First-principles data

Formula, Space group, Functional, Result, observed
La2Mg6Zn3, P-62m, r2SCAN, volume 24 Å3/atom, -
iron(II) hydrazinium sulfate (Fe(N₂H₅)₂(SO₄)₂), "P1̄, no. 2", r2SCAN+U+rVV10, calculated smallest valence-to-conduction band separation at the same k-point 3.58 eV, -
BaCaNiZn, "R3m, no. 160", r2SCAN+rVV10, Im ε_inter at ħω = 3 eV 5.7; Im ε_inter at ħω = 5 eV 2.4, -
vanadium triiodide (VI₃), "C2/c, no. 15", r2SCAN+U+rVV10, magnitude of the V spin magnetic moment with spin-orbit coupling 1.97 μB, -
SrRhCd₂, "Cmcm, no. 63", r2SCAN, "real dielectric function ε1(633 nm) -8.4; optical dielectric constant (imaginary part, 633 nm) 14", -
CaAuZn₁₁, "C2/m, no. 12", r2SCAN, incompressibility 86 GPa, -
AgBiZnO₄, "Imma, no. 74", r2SCAN, ΔEf -0.9 eV atom⁻¹, -
Cs₃La₂PuSe₆, "C2/m, no. 12", r2SCAN+rVV10, mean Bader atomic volume of cesium 38.8 Å³; mean Bader atomic volume of lanthanum 22.5 Å³; mean Bader atomic volume of plutonium 22.3 Å³; mean Bader atomic volume of selenium 39.5 Å³, -
In3TiBr6, P21/c, r2SCAN+U+rVV10, energy above the hull (EAH) 23 meV per atom; volumetric mass density 4.61 g/cc, -
K₂WO₂(P₂O₇), "C2/c, no. 15", r2SCAN, shortest P–O distance 1.48 Å; shortest W–O distance 1.72 Å; shortest K–O distance 2.68 Å, -
BaLa₄Ti₄O₁₅, "P3c1, no. 158", r2SCAN, 5p orbital population per Ba atom (occupied states) 5.9; band center ε_5p − E_VBM of occupied Ba states -9.97 eV; 5d orbital population per La atom (occupied states) 1.1; band center ε_5d − E_VBM of occupied La states -2.42 eV; 4f orbital population per La atom (occupied states) 0.2; band center ε_4f − E_VBM of occupied La states -1.45 eV, -
BaAl₂, "P6/mmm, no. 191", r2SCAN, N_5d(EF) of Ba in states/(eV·Ba atom) 0.54; N_3p(EF) of Al in states/(eV·Al atom) 0.60, -
V₄GeC₂, "R3̄m, no. 166", r2SCAN, ΔEf -0.5 eV atom⁻¹, -
Sr₂AgIn₈, "P4/mmm, no. 123", r2SCAN, N_4d(EF) of Sr in states/(eV·Sr atom) 0.52; N_4d(EF) of Ag in states/(eV·Ag atom) 0.089; N_5s(EF) of In in states/(eV·In atom) 0.10; N_5p(EF) of In in states/(eV·In atom) 0.42, -
Sc₄SbSe₂S, "P2/m, no. 10", r2SCAN, "real dielectric function ε1(633 nm) 0.81; optical dielectric constant (imaginary part, 633 nm) 6.6", -
KAcTeSe, "R3m, no. 160", r2SCAN+rVV10, electron band mass 0.53 m_0, -
BaLa₂CrN₄, "Cmcm, no. 63", r2SCAN, La quadrupolar coupling constant CQ (absolute value) 17.8 MHz; highest La NQR frequency 3.80 MHz; electric field gradient Vzz at Cr -4.66 ×10²¹ V/m²; (Vxx − Vyy)/Vzz at the Cr site 0.44; Cr quadrupolar coupling constant CQ (absolute value) 16.9 MHz; highest Cr NQR frequency 8.72 MHz, -
C₁₇H₁₉MnO₂, "P1̄, no. 2", HSE06, calculated bandgap 4.1 eV, -
Sr₃Fe₂O₅Cl₂, "I4/mmm, no. 139", HSE06, calculated bandgap 3.7 eV, band gap = 2.2 eV (ellipsometry)
vanadium oxytrifluoride (VOF₃), "Pc, no. 7", r2SCAN+rVV10, electron mass parallel to the c-axis 2.2 m_0; me* along b 15 m_0, -
Ta₄Mn₃Fe, "Pmmm, no. 47", r2SCAN, mean Bader charge on tantalum atoms 0.76 e; mean Bader charge on manganese atoms -0.74 e; mean Bader charge on iron atoms -0.85 e, -
Sc3CuAu2Zn3, P-62m, r2SCAN, volume 17 Å3/atom, -
PdAuBi, "Cmcm, no. 63", r2SCAN, single-crystal elastic constant C44 27.0 GPa; single-crystal elastic constant C55 37.9 GPa; single-crystal elastic constant C66 42.8 GPa, -
BaMg₂Au, "Cmcm, no. 63", r2SCAN, hyperbolic spectral bandwidth Δ(ħω) 0.00 eV; average imaginary part of the interband relative permittivity (800–2500 nm) 33, -
Nb2RuAl3, P63/mmc, r2SCAN, CIELAB lightness L* 77; CIELAB red-green coordinate a* 3; CIE b* -1; C* 3, -
ScZrCu₂, "Cmcm, no. 63", r2SCAN, plasma frequency 2.68 eV; Fermi velocity vF (rms) 2.92 ×10⁵ m/s; ρλ 22.2 ×10⁻¹⁶ Ω m²; minimum plasma energy ħω_p 1.62 eV; maximum plasma energy ħω_p 3.55 eV; resistivity scaling figure of merit ρλ for the best axis 14.4 ×10⁻¹⁶ Ω m², -
Ta₂CAs, "P6₃/mmc, no. 194", r2SCAN, mean Bader atomic volume of tantalum 12.5 Å³; mean Bader atomic volume of carbon 11.8 Å³; mean Bader atomic volume of arsenic 20.1 Å³, -
Ag2Cu2Cl7, P-1, r2SCAN+U+rVV10, mean Bader atomic volume of silver 18.8 Å³; mean Bader atomic volume of copper 11.9 Å³; mean Bader atomic volume of chlorine 27.8 Å³, -
CsLiGd2O4, Cmcm, HSE06, calculated bandgap 4.9 eV, -
LiTlPu₂Te₄, "Cm, no. 8", r2SCAN+rVV10, 5s orbital population per Te atom (occupied states) 1.6; band center ε_5s − E_VBM of occupied Te states -10.32 eV; 5p orbital population per Te atom (occupied states) 4.5; band center ε_5p − E_VBM of occupied Te states -1.87 eV, -
C₉H₁₃N₅O₆, "P1̄, no. 2", r2SCAN+rVV10, mean Bader charge on carbon atoms 0.54 e; mean Bader charge on hydrogen atoms 0.30 e; mean Bader charge on oxygen atoms -0.89 e; mean Bader charge on nitrogen atoms -0.69 e, -
Ru2BrCl5, Pmmn, r2SCAN+rVV10, ΔEf -0.7 eV atom⁻¹, -